Simulation summary

α-Sr2VO4 [I4/mmm], double counting: following, kelvin: 600 | PBEsol+DMFT at 600 K, paramagnetic | DMFT spectral gap in the paramagnetic state: 0.0 eV | DMFT quasiparticle mass enhancement m*/m_b: 2.6 | Sommerfeld parameter γ per f.u. in dynamical mean-field theory (DMFT): 33.8 mJ/(mol K²) | largest long-time local moment (z component, paramagnetic DMFT): 0.8 Bohr magnetons | maximum DMFT instantaneous local moment √⟨m_z²⟩: 1.56 Bohr magnetons [experiment: Sr2VO4 (I4/mmm): band gap 0.2 eV (film, optical conductivity)]
LiPN2 [Pna21] | r²SCAN | G-modulus: 113 GPa | elastic modulus: 268 GPa